Calculated properties

| compound | space group | case | functional | remark | result | measured |
|---|---|---|---|---|---|---|
| HfSiC2 | P63mc | - | PBEsol | - | computed smallest direct gap 0.988 eV | - |
| Ni$_{4}$GeSi$_{3}$ | Pm | at 16 GPa | r2SCAN | doubtful | density of states at the Fermi level 0.216 states/eV per atom | - |
| Al$_{3}$N$_{2}$P | Imm2 | - | PET-OMat-S (machine-learned potential) | - | elastic Debye temperature 743.5 K | - |
| Ga$_{6}$AsN$_{5}$ | P31m | - | SevenNet-0 (machine-learned potential) | - | shear modulus (Hill average) 45.53 GPa; Young's modulus (Hill average) 119.7 GPa; elastic constant C11 159.9 GPa; elastic constant C12 75.13 GPa; elastic constant C13 73.89 GPa; elastic constant C33 207.4 GPa | - |
| WMoPt$_{3}$Al$_{7}$ | P312 | - | PBE | - | volume 15.3 Å³/atom | - |
| EuPbS$_{2}$ | R$\bar{3}$m | biaxial ε$_{∥}$ = -4.5%, (0001) plane | PBE | - | magnetic moment 1.75 μB/atom | - |
| KScHf$_{2}$O$_{6}$ | Pmm2 | - | PBEsol | - | volume 13.6 Å³/atom | - |
| Hf3TiC4 | Pmmm | -1% biaxial strain in the (001) plane | PET-OMAD-S (machine-learned potential) | - | volume 11.6 Å³/atom | - |
| 3C-SiC | F-43m | -1.2% uniaxial strain along [001] | RPBE | - | energy relative to the unstrained cell 1.540 meV/atom; uniaxial stress, positive in tension -3.726 GPa | - |
| Pt2Si | Pnma | - | r2SCAN+rVV10 | doubtful: it includes the strain energy of another functional's geometry | formation energy -0.65 eV/atom | Pt2Si (I4/mmm): formation enthalpy -213 kJ/mol, or -0.737 eV/atom (298 K) |
| rock-salt sodium bromide | - | at 8 GPa | PBE | without LO-TO splitting | highest zone-center phonon 209 cm-1 | NaBr (Fm-3m): highest zone-centre phonon 135 cm⁻¹ (film, far-infrared transmission) |
| vanadium diselenide (VSe$_{2}$) | P$\bar{3}$m1 | - | PBE+D3(BJ) | not the ground state | magnetic moment 0.16 μB/atom | - |
| InGaS$_{2}$ | R3m | - | r2SCAN+D3(BJ)-ATM | without LO-TO splitting | highest zone-center phonon 330 cm-1 | - |
| half-Heusler TaFeSb | F$\bar{4}$3m | - | MACE-MPA-0 (machine-learned potential) | without LO-TO splitting | highest zone-center phonon 189 cm-1 | - |
| LaAlS$_{3}$ | I$\bar{4}$m2 | - | GW (G0W0 from PBE) | - | computed smallest direct gap 1.701 eV | - |
| alpha-CsSnI3 | Pm-3m | - | PW91 | - | volume 49.9 Å³/atom | CsSnI3 (Pnma): volume 43.59 Å³/atom (300 K, diffraction) |
| cadmium gallate spinel | - | biaxial ε$_{∥}$ = -0.5%, (001) plane | PBE+D3(BJ) | - | computed smallest direct gap 1.903 eV | unstrained CdGa2O4 (Fd-3m): band gap 3.5 eV (powder, diffuse reflectance) |
| TiTe2 | P63/mmc | - | rev-vdW-DF2 | - | density 6.110 g/cm³; mean distance to the nearest neighbour 2.791 Å; lattice constant a 3.735 Å; lattice constant c 13.63 Å; mean distance from the Ti site to its 6 nearest neighbours 2.791 Å | TiTe2 (hexagonal, P-3m1): density 6.34 g/cm³ |
| InAl3Sb4 | Amm2 | - | PBEsol | - | density 4.637 g/cm³; mean distance to the nearest neighbour 2.686 Å; lattice constant a 4.426 Å; lattice constant b 8.846 Å; lattice constant c 12.49 Å; mean distance from the In site to its 4 nearest neighbours 2.783 Å | - |
| NaBiO$_{2}$ | R$\bar{3}$m | - | MACE-MPA-0 (machine-learned potential) | - | shear modulus (Hill average) 30.95 GPa; Young's modulus (Hill average) 79.37 GPa; elastic constant C11 134.2 GPa; elastic constant C12 53.55 GPa; elastic constant C13 28.48 GPa; elastic constant C33 82.36 GPa | - |
| GeTiO$_{3}$ | Pm$\bar{3}$m | - | r2SCAN | - | electron effective mass 0.29 m_e | - |
| body-centered tetragonal indium | - | - | PBE | - | density 6.934 g/cm³; mean distance to the nearest neighbour 3.361 Å | density 7.31 g/cm³ (face-centred tetragonal, 293 K) |
| CuSe2 | Pnnm | - | PBEsol | - | volume 18.9 Å³/atom | volume 19.43 Å³/atom (diffraction) |
| 2H-PbI2 | P-3m1 | - | r2SCAN+rVV10 | - | lowest optical phonon at the zone centre (negative if imaginary) 59.24 cm⁻¹ | - |